{"formula": "Ge6SSe3Te2", "sg": "P3m1", "case": "+3% biaxial strain in the (0001) plane", "xc": "HSE06 hybrid DFT", "calculated minimum direct band gap [eV]": 0.875, "m_h* (harmonic average over directions) [m_0]": 0.166, "E_strain [meV per atom]": 12.56, "average in-plane stress (tensile positive) [GPa]": 2.824}
{"formula": "YZnIn2", "sg": "P4/nmm", "xc": "GGA-PBEsol", "density of electronic states g(E) within roughly 0.2 eV on either side of the Fermi level [states/eV per atom]": 0.421}
{"formula": "rhombohedral hexabromodisilane (SiBr3)", "sg": "R-3", "case": "on the lattice of SiI3", "xc": "rev-vdW-DF2", "elastic stiffness c11 [GPa]": 0.95, "elastic stiffness c12 [GPa]": -1.10, "elastic stiffness c13 [GPa]": -0.20, "elastic stiffness c33 [GPa]": 4.90, "elastic stiffness c44 [GPa]": 0.98}
{"formula": "Heusler SnCuNi2", "xc": "HSE06 hybrid DFT", "density of electronic states g(E) within roughly 0.2 eV on either side of the Fermi level [states/eV per atom]": 0.369, "average Fermi velocity [10⁵ m/s]": 9.108}
{"formula": "monoclinic PdPt5S12", "sg": "C2/m", "xc": "CAM-B3LYP", "calculated band gap [eV]": 3.65}
{"formula": "tetragonal AlAuV2", "sg": "I4/mmm", "case": "on the lattice of Ta2AuAl", "xc": "GGA-PBEsol", "density of electronic states g(E) within roughly 0.2 eV on either side of the Fermi level [states/eV per atom]": 0.938, "average Fermi velocity [10⁵ m/s]": 2.727, "polycrystalline shear modulus in the Voigt-Reuss-Hill approximation [GPa]": 44.46, "Young's modulus E in the Hill approximation [GPa]": 113.3, "elastic stiffness c11 [GPa]": 106.6, "elastic stiffness c12 [GPa]": 82.10}
{"formula": "trigonal Bi2SrO6", "sg": "P-31m", "case": "+2% uniaxial strain along [11-20]", "xc": "GW (G0W0 from r2SCAN)", "calculated band gap [eV]": 2.80, "measured": "unstrained Bi2SrO6 (P-31m): optical gap = 1.93 eV (diffuse reflectance)"}
{"formula": "hexagonal CuCo3", "sg": "P-6m2", "xc": "mBEEF", "total magnetic moment per atom [μB/atom]": 1.31}
{"formula": "rhombohedral ZrIn3Bi3Te8", "sg": "R-3m", "xc": "r2SCAN meta-GGA", "remark": "doubtful: the gap is so narrow that the bands may be inverted", "electron effective mass [m_0]": 0.15}
{"formula": "CrB-type scandium monosilicide", "case": "+2% biaxial strain in the (100) plane", "xc": "mBEEF", "calculated band gap [eV]": 0.00, "measured": "unstrained ScSi (Cmcm): band gap = 0 eV (metallic, no gap)"}
{"formula": "Hf2Ni4ZnGa", "sg": "P-3m1", "case": "+1.6% uniaxial strain along [1-100]", "xc": "r2SCAN meta-GGA", "length of lattice vector a [Å]": 4.079, "c lattice constant [Å]": 7.916, "crystallographic density D_x [g/cm^3]": 10.71, "avg. NN distance r_NN [Å]": 2.486, "shortest Ga–X distance (X in the first shell) [Å]": 2.431, "first-shell Ga bond distance (max.) [Å]": 2.458}
{"formula": "rhombohedral GaMn4Ge3", "sg": "R3", "xc": "GGA-PBEsol", "cell volume per atom [Å³/atom]": 12.8}
{"formula": "tetragonal Rh5Fe3", "sg": "P4/mmm", "xc": "GGA-PBEsol", "cell volume per atom [Å³/atom]": 12.6}
{"formula": "orthorhombic BiLi9Sb2", "sg": "Immm", "case": "-1.5% biaxial strain in the (001) plane", "xc": "GW (G0W0 from r2SCAN)", "remark": "doubtful: the k-mesh, or the interpolation on it, may be too coarse", "calculated band gap [eV]": 1.14}
{"formula": "trigonal Ti2TaBa3O9", "sg": "P-3m1", "xc": "DFT-LDA", "calculated band gap [eV]": 0.00}
{"formula": "Zr3Rh2PdAlIn2", "sg": "Amm2", "xc": "GGA-PBEsol", "cell volume per atom [Å³/atom]": 18.1}
{"formula": "tetragonal InPd7", "sg": "I4/mmm", "case": "-1.5% uniaxial strain along [001]", "xc": "GGA-PBEsol", "density of electronic states g(E) within roughly 0.2 eV on either side of the Fermi level [states/eV per atom]": 1.280, "σ_uniaxial (tensile > 0) [GPa]": -1.286}
{"formula": "orthorhombic Pb3Mg2Se3S2", "sg": "Imm2", "case": "+1.5% uniaxial strain along [100]", "xc": "GGA-PBEsol", "electron effective mass [m_0]": 0.23}
{"formula": "cubic SnCd6SiNF", "sg": "F-43m", "xc": "HSE06 hybrid DFT", "cell volume per atom [Å³/atom]": 20.3}
{"formula": "orthorhombic Sn2PbCaTe4", "sg": "Cmmm", "xc": "GGA-PBEsol", "energy per atom referenced to the P2/m atomic arrangement [meV per atom]": -8.519}
{"formula": "trigonal TlHgRbCl6", "sg": "P312", "case": "on the lattice of CsHgTlCl6", "xc": "BLYP", "remark": "doubtful", "m_h* (harmonic average over directions) [m_0]": 4.934}
{"formula": "tetragonal calcium copper oxychloride (Ca2CuO2Cl2)", "sg": "I4/mmm", "xc": "GGA-PBEsol", "cell volume per atom [Å³/atom]": 15.6, "measured": "volume = 15.99 Å³/atom (diffraction)"}
{"formula": "rhombohedral RhCaH6", "sg": "R-3m", "xc": "HSE06 hybrid DFT", "calculated band gap [eV]": 0.00}
{"formula": "rhombohedral Sc2SiO", "sg": "R-3m", "xc": "HSE06 hybrid DFT", "calculated band gap [eV]": 0.00}